Task: estimate the HSE06 result for BiBO3 (space group Pnma).
Answer: computed least direct gap 4.92 eV

Q: What does r2SCAN give for KCuNb$_2$O$_6$ (space group C2/m) (spin-unpolarized)?
A: The computed least direct gap is 2.12 eV.

Task: estimate the HSE06 result for CuAl$_5$S$_8$ (space group F$\bar{4}$3m).
Answer: computed least direct gap 2.50 eV

Task: estimate the HSE06 result for CdBrCl (space group P2/m).
Answer: computed least direct gap 4.21 eV

Task: estimate the HSE06 result for PbSnF$_8$ (space group P4/mmm).
Answer: computed least direct gap 4.59 eV

Q: What does HSE06 give for NaLi$_4$H$_5$ (space group R$\bar{3}$m)?
A: The computed least direct gap is 4.51 eV.

Q: What does HSE06 give for Cd4P2Cl3 (space group Pa-3)?
A: The computed least direct gap is 2.32 eV.

Q: What does HSE06 give for KLiBeS2 (space group I-4m2)?
A: The computed least direct gap is 4.23 eV.

Task: estimate the r2SCAN result for PdAsP (space group Cc).
Answer: computed least direct gap 0.92 eV

Task: estimate the HSE06 result for Cu3I2Cl (space group Pnma).
Answer: computed least direct gap 2.75 eV

Q: What does HSE06 give for ThTeO$_4$ (space group P2$_1$/c)?
A: The computed least direct gap is 4.98 eV.

Q: What does HSE06 give for PbCdF$_4$ (space group I4$_1$/amd)?
A: The computed least direct gap is 5.49 eV.

Task: estimate the PBE result for K$_4$NaAlS$_4$ (space group I$\bar{4}$).
Answer: computed least direct gap 2.08 eV

Q: What does r2SCAN give for Ba$_3$Ca$_2$Si$_2$N$_6$ (space group C2/c)?
A: The computed least direct gap is 2.14 eV.

Task: estimate the HSE06 result for 2H-copper indium oxide.
Answer: computed least direct gap 2.68 eV

Task: estimate the HSE06 result for Ba$_3$Si$_6$O$_{12}$N$_2$ (space group P$\bar{3}$).
Answer: computed least direct gap 6.61 eV

Q: What does HSE06 give for BaSbSe$_2$F (space group P$\bar{1}$)?
A: The computed least direct gap is 2.11 eV.

Task: estimate the HSE06 result for AlWO$_4$F (space group C2/c).
Answer: computed least direct gap 6.17 eV

Task: estimate the PBEsol result for Ca$_2$H$_2$S$_3$ (space group P$\bar{3}$m1).
Answer: computed least direct gap 3.18 eV

Task: estimate the HSE06+D3 result for BeGa2Se4 (space group I-4).
Answer: computed least direct gap 2.96 eV, density 5.17 g/cm³ and energy above competing phases -13 meV/atom

Q: What does r2SCAN give for AcAlO$_3$ (space group P6$_3$/mmc)?
A: The computed least direct gap is 4.62 eV.

Q: What does HSE06 give for AlVO4 (space group R32)?
A: The computed least direct gap is 4.34 eV.

Q: What does HSE06 give for Ga3AlSbAs3 (space group P63mc)?
A: The computed least direct gap is 1.41 eV.

Q: What does HSE06 give for spinel MgSc$_2$Te$_4$?
A: The computed least direct gap is 1.13 eV.

Q: What does HSE06+D3 give for Nb$_2$TeSe$_2$O$_{13}$ (space group C2)?
A: The computed least direct gap is 4.57 eV, the density is 4.49 g/cm³ and the energy above competing phases is 42 meV/atom.

Q: What does HSE06 give for Cu$_2$SnCl$_4$ (space group I422)?
A: The computed least direct gap is 2.28 eV.

Q: What does HSE06 give for bismuth thioiodide (BiSI) (space group P3m1)?
A: The computed least direct gap is 2.11 eV.
Experiment gives BiSI (Pnma) a smallest direct gap of 1.63 eV (room-temperature photoluminescence peak).

Task: estimate the HSE06 result for PaCF (space group R-3m).
Answer: computed least direct gap 1.41 eV

Q: What does HSE06 give for TlAlO$_2$ (space group Ima2)?
A: The computed least direct gap is 3.80 eV, the density is 7.25 g/cm³ and the energy above competing phases is -1 meV/atom.

Q: What does r2SCAN give for LiSiON (space group Pca21)?
A: The computed least direct gap is 6.28 eV.

Q: What does HSE06 give for Ba$_3$Er$_2$O$_5$Te (space group P4/mmm) (remark: 4f levels left out)?
A: The computed least direct gap is 3.03 eV.

Task: estimate the HSE06 result for scandium digermanate (Sc$_2$Ge$_2$O$_7$) (space group Fd$\bar{3}$m).
Answer: computed least direct gap 5.71 eV